DFT results

rock-salt cadmium(II) oxide, -2.25% equibiaxial strain in (110) by DFT-HSE06 -> volume 12.7 Å³ per atom; vs expt.: unstrained CdO (Fm-3m): volume 12.94 Å³/atom (diffraction)
NbAsP [P-1] by LC-ωPBE -> volume 16.3 Å³ per atom
CsCl-type MnRh by DFT (LDA) -> formation energy 0.10 eV per atom
Zn2Ni3In intermetallic [R-3m] by DFT-PBEsol -> density of states within about 0.2 eV of the Fermi level 0.849 states/eV per atom, shear modulus (Hill average) 34.08 GPa, Young's modulus (Hill average) 93.64 GPa, elastic constant C11 184.2 GPa, elastic constant C12 123.6 GPa, elastic constant C13 96.00 GPa
HgWO4 (mercury(II) tungstate) [C2/c] by r2SCAN+D3(BJ) -> mean electronic relative permittivity 4.776, long-wavelength refractive index (mean over directions) 2.186
InGa3PSb3 [P3m1], -1% axial strain in the [0001] direction by GAM -> theoretical band gap 0.00 eV
HgTe (mercuric telluride) [F-43m], +1% axial strain in the [111] direction by MN15 -> theoretical band gap 0.92 eV; vs expt.: unstrained HgTe (F-43m): band gap 0.0 eV (300 K)
Ni3N (trinickel nitride) [P6322], +2.4% biaxial (10-10) strain at constant perpendicular cell length by DFT-r2SCAN (remark: without LO-TO splitting) -> highest zone-center phonon 595 cm⁻¹
ZrSiO4 [I-4m2] by DFT-PBEsol -> theoretical band gap 3.37 eV; vs expt.: ZrSiO4 (phase not stated): band gap 6.5 eV (approximate)
ordered WS0.25Se1.75 [P3m1] by SOGGA11 -> theoretical band gap 0.00 eV
Sr4As2ClBr [P2/m], +2% equibiaxial strain in (100) by DFT-PBEsol -> lowest optical phonon at the zone centre (negative if imaginary) 45.47 cm⁻¹, mean electronic relative permittivity 5.957, long-wavelength refractive index (mean over directions) 2.441
La2Rh3Zn intermetallic [R-3m] by AM05+SOC -> density of states within about 0.2 eV of the Fermi level 0.488 states/eV per atom